crystal	symmetry	case	functional	remark	result	observed
SbAsO4	I41/a, No. 88	-	DFT (LDA)	-	cell volume per atom 12.0 Å³ per atom	SbAsO4 (P21/m): volume = 14.65 Å³/atom (diffraction)
MgHfZnGa	Pmmm, No. 47	+1.5% biaxial strain in the (010) plane	r2SCAN+SOC	-	density of states within about 0.2 eV of the Fermi energy 0.309 states/eV per atom; average band velocity magnitude at E_F 6.538 10⁵ m/s; total energy per atom referenced to zero strain 4.342 meV/atom; mean biaxial stress (tension positive) 2.614 GPa	-
ordered ZnPbSe0.5S1.5	Pm, No. 6	-	SevenNet-0 (machine-learned potential)	-	bulk modulus B 42 GPa	-
ordered NiGa0.5Al0.5	Fm-3m, No. 225	-	WC	-	cell volume per atom 11.9 Å³ per atom	-
MnS	I-4m2, No. 119	-	MACE-MPA-0 (machine-learned potential)	doubtful	formation energy per atom -0.52 eV atom⁻¹	MnS (amorphous): formation enthalpy = -51.1 kcal/mol (298 K, precipitated, pink)
ordered Cs0.5K0.5InO	Cm, No. 8	-	DFT-PBEsol	-	calculated lowest direct band-gap energy E_dir 1.268 eV	-
CsO2F2	C2/m, No. 12	on the lattice of RbO2F2	DFT-HSE06	-	density of states within about 0.2 eV of the Fermi energy 0.532 states/eV per atom	-
Mn3PtAs	P-4m2, No. 115	-	rev-vdW-DF2	-	magnetic moment 0.00 μB per atom	-
ordered Mg0.2Hg0.6Zn0.2Te	R3m, No. 160	-2.4% uniaxial strain along [11-20]	DFT-PBEsol	-	total energy per atom referenced to zero strain 2.411 meV/atom; uniaxial stress σ (positive in tension) -0.979 GPa	-
ZrPt2S2Te4	P3m1, No. 156	-	BEEF-vdW	-	density of states within about 0.2 eV of the Fermi energy 0.395 states/eV per atom	-
ordered InP0.25As0.25Sb0.5	R3m, No. 160	at 1.5 GPa	GAM	-	calculated band gap 0.00 eV	-
In3AlP3As	Amm2	-	DFT-r2SCAN	-	min. optical phonon freq. at Γ (imag. as negative) 54.03 cm^-1	-
CaZn4Te5	I-4m2, No. 119	-	DFT-HSE06	-	calculated lowest direct band-gap energy E_dir 2.156 eV	-
AcGaF6	R-3m, No. 166	at 16 GPa	r2SCAN+SOC	-	cell volume per atom 11.5 Å³ per atom	-
Zr2AgCu	P4mm, No. 99	-	DFT-PBEsol	-	electron-phonon resistivity at 300 K 16.3 μΩ·cm	-
Ba2CdO3	C2/c, No. 15	on the lattice of Ba2ZnO3	DFT-r2SCAN	without LO-TO splitting	top zone-centre optical mode 648 cm^-1	-